| Formula | Space group | experiment | Theory | Remark | Heat of formation [eV per atom] |
|---|---|---|---|---|---|
| MgBiO3 | #146 | - | DFT-LDA | doubtful: it includes the strain energy of another functional's geometry | -2.00 |
| NaLiSc2Te4 | #82 | - | mBEEF | - | -1.18 |
| GaSc4N5 | #82 | - | optPBE-vdW | - | -1.49 |
| LiRu2Si | #225 | - | HSE06 hybrid DFT | - | -0.38 |
| NaAgSe | #67 | - | DFT (PBEsol) | - | -0.51 |
| Li2PbGeS3Se | Cm | - | DFT (PBEsol) | - | -0.82 |
| CaCdSn2O6 | Imm2 | - | DFT-LDA | doubtful: it includes the strain energy of another functional's geometry | -2.15 |
| TaNbSi3As | #8 | - | r²SCAN+SOC | doubtful: it includes the strain energy of another functional's geometry | -0.12 |
| Co2TiAl | #123 | Co2TiAl (Fm-3m): formation enthalpy -220 kJ/mol (powder, 298 K, high-temperature direct synthesis calorimetry) | SevenNet-0 (machine-learned potential) | - | -0.59 |
| Ag2Cu | P4/nmm | - | OFR2 | - | 0.05 |
| Ta2VC2 | #166 | - | HSE06 hybrid DFT | - | -0.68 |
| Zr3VN2 | #38 | - | WC | doubtful: it includes the strain energy of another functional's geometry | -1.24 |
| RhPt3Zn4 | #123 | - | DFT-LDA | - | -0.53 |
| La6Sb2Bi3As | #5 | - | DFT (PBEsol) | - | -1.19 |
| wurtzite HgSe | #186 | HgSe (sphalerite, F-43m): formation enthalpy -59.413 kJ/mol (298 K) | HSE06 hybrid DFT | doubtful: it includes the strain energy of another functional's geometry | -0.30 |
| MgRh2Al | #123 | - | DFT (PBEsol) | - | -0.80 |
| BaSc2ZnSe5 | I4/mcm | - | PET-MAD-S 1.6 (machine-learned potential) | - | -1.67 |
| WAu2Ag | #123 | - | DFT (PBEsol) | - | 0.18 |
| TiCoGe | #194 | - | PET-OMat-S (machine-learned potential) | - | -0.54 |
| MgSnAs2 | Pna21 | - | DFT (PBEsol) | - | -0.27 |
| Zr2As | #139 | - | HSE06 hybrid DFT | - | -1.04 |
| CsBrI2 | R-3m | - | PET-MAD-S 1.6 (machine-learned potential) | - | -1.08 |
| MoNiAl2 | #225 | - | AM05 | - | -0.20 |
| LiSr2CuBi2 | #187 | - | DFT-LDA | doubtful: it includes the strain energy of another functional's geometry | -0.71 |
| Mg2Cd4S5Se | #25 | - | DFT (PBEsol) | - | -0.83 |
| Hg3SSeTe | #44 | - | PET-OMat-S (machine-learned potential) | - | -0.14 |
| VSe4 | #124 | - | DFT (PBEsol) | - | -0.44 |
| CuIn2 | #225 | - | DFT-LDA | - | -0.05 |
| In3Al3As2Sb4 | #156 | - | r2SCAN meta-GGA | - | -0.29 |
| PtNi2Al3 | #123 | - | PET-OMat-S (machine-learned potential) | - | -0.74 |
| ScIn2AlN4 | #10 | - | DFT-LDA | doubtful: it includes the strain energy of another functional's geometry | -1.06 |
| Ba2HfPtO6 | Fm-3m | - | DFT (PBEsol) | - | -2.60 |